DFT results

DSH run on O1-NiO2 (space group No. 164), ε_[1-100] = +0.75%, uniaxial finished: calculated VBM–CBM gap = 2.46 eV
rSCAN run on cubic TiRuCoGa (space group No. 216), under 8 GPa finished: calculated VBM–CBM gap = 0.00 eV
r²SCAN+D3(BJ)-ATM run on cubic GeSi5N8 (space group No. 216), ε_[111] = +1.6%, uniaxial finished: calculated VBM–CBM gap = 3.96 eV
HSE06+D3(BJ) run on beta-V2O5 (space group No. 11), uniaxial strain ∥ [100]: +2.4%, transverse dimensions constant finished: calculated VBM–CBM gap = 3.07 eV [lab value: unstrained V2O5 (orthorhombic alpha-V2O5, Pmmn): optical gap = 2.47 eV (powder, UV-Vis absorption)]